Computed values

PbGe7SeTe7 (Cm, no. 8), -4.5% [100] uniaxial strain by DFT-PBEsol (remark: doubtful: the gap is so narrow that the bands may be inverted) → hole mass (harmonic mean over directions) 0.133 m_e
Mg4Nb2O9 (P63/m) by DFT (r2SCAN) (remark: doubtful) → hole mass (harmonic mean over directions) 1.949 m_e
CsRb3Gd4O8 (R-3m) by HSE12 → hole mass (harmonic mean over directions) 0.979 m_e, shear modulus (Hill average) 46.08 GPa, Young's modulus (Hill average) 116.7 GPa, elastic constant C11 185.6 GPa, elastic constant C12 54.99 GPa, elastic constant C13 33.41 GPa
Ba2ZnO3 (Immm, no. 71), +1% [100] uniaxial strain by GLLB-SC (remark: doubtful) → hole mass (harmonic mean over directions) 1.659 m_e
γ-Ni2SiO4, (001)-plane biaxial strain: +2% by DFT (r2SCAN) → hole mass (harmonic mean over directions) 1.335 m_e, largest spin moment on one atom 1.668 μB, energy relative to the unstrained cell 8.543 meV/atom, mean in-plane stress, positive in tension 7.356 GPa [experimental value: unstrained Ni2SiO4 (Pnma): ordered moment = 2.03 μB (for Ni, 2 K, neutron powder diffraction)]
YAuO2 (P6_3/mmc, no. 194), -3% [11-20] uniaxial strain by DFT-PBEsol → hole mass (harmonic mean over directions) 0.687 m_e, energy relative to the unstrained cell 6.594 meV/atom, uniaxial stress, positive in tension -4.218 GPa
Na2SiAsP (Ima2, no. 46) by LAK → hole mass (harmonic mean over directions) 1.212 m_e
C10H8Cl2F2N2Pt (P-1, no. 2), pressure: 0.5 GPa by rVV10 (remark: doubtful) → hole mass (harmonic mean over directions) 8.496 m_e
K2CdSnI6 (R3), +1% biaxial strain in the (0001) plane by MGGAC → hole mass (harmonic mean over directions) 0.843 m_e
La4PdO7 (C2/m), -4.5% uniaxial strain along [100] by DFT (r2SCAN) → hole mass (harmonic mean over directions) 2.109 m_e, energy relative to the unstrained cell 17.39 meV/atom, uniaxial stress, positive in tension -7.893 GPa
BiSbO4 (Cmmm, no. 65) by optPBE-vdW → hole mass (harmonic mean over directions) 0.722 m_e, median energy of the optical transitions 5.453 eV
Cs3SO4H (P-43m, no. 215), +2% [111] uniaxial strain by DFT-PBEsol → hole mass (harmonic mean over directions) 0.508 m_e, energy relative to the unstrained cell 0.635 meV/atom, uniaxial stress, positive in tension 0.544 GPa